Calculated properties

tetragonal Sr2NiWO6 (space group I4/m) by PBE (remark: not the ground state) → maximum site-projected spin moment 1.583 μ_B [experimental value: ordered moment = 1.9 μB (tetragonal B-site ordered double perovskite, for Ni, 1.5 K, neutron powder diffraction)]
monoclinic AlIn2Ga9N12 (space group Cm) by HSE06@PBE → computed band-gap energy 2.7 eV
rhombohedral HfTa(11-20) slab (space group R-3m), thickness t = 10.6 Å by PBEsol → density of states N(E) averaged over approximately EF ± 0.2 eV 1.398 states/eV per atom
trigonal MgHg2S2Se (space group P3m1) by HSE06@PBE → computed Eg^dir 0.967 eV
monoclinic Sc4O3Se2S (space group C2) by PBE → formation energy -2.4 eV per atom
monoclinic TiAl3 (space group C2/m) by r²SCAN → a-axis lattice constant 9.542 angstrom, b-axis length 2.850 angstrom, lattice parameter c 9.605 angstrom
tetragonal KNaMg2F6 (space group P4/mmm), oxygen substitutional on fluorine (2-fold site), O doping level: 8.33% by r²SCAN → total spin magnetic moment of the cell 1 μ_B, maximum site-projected spin moment 0.786 μ_B
Mg2Pb (space group Fm-3m), Cu substituting for Mg, 1 in 16 by r²SCAN → a-axis lattice constant 6.786 angstrom, ⟨d⟩ from the doped site to its 4 NNs 2.880 angstrom, relative change in volume per atom -1.511 %
beta-GaN by rSCAN → computed maximum gap around the Fermi energy 2.339 eV, computed energy gap between occupied and unoccupied states 2.339 eV [experimental value: band gap = 3.23 eV (zincblende, direct, modulated photoreflectance)]
monoclinic Pd8Sn3PbGe4 (space group Cm) by PET-OMAD-S (machine-learned potential) → atomic volume 18 Å^3/atom
Cu2AgTaSe4 (space group P-42m), Sn substituting for Ta, 1 in 4 by PBEsol → substitution energy E_sub 3.5 eV
CrSiTe3 (space group R-3), sheet, 1 layer by HSE06 → IP 5.2 eV